{"compound": "RuO₂ (ruthenium dioxide)", "space_group": "Pa3̄, #205", "method": "vdW-DF3-opt2", "μ_spin(Ru) [Bohr magnetons]": 0.00}
{"compound": "Li₂ZnGe (lithium zinc germanide)", "space_group": "F4̄3m, #216", "method": "r2SCAN0", "heat of formation [eV/atom]": -0.4}
{"compound": "LiF", "space_group": "Fm-3m", "measured": "highest zone-centre phonon = 305.2 cm⁻¹", "method": "BLYP", "remark": "without LO-TO splitting", "highest optical phonon frequency at Γ [1/cm]": 245}
{"compound": "hexagonal palladium silicide", "measured": "formation enthalpy = -240 kJ/mol (298 K)", "method": "revPBE", "heat of formation [eV/atom]": -0.7}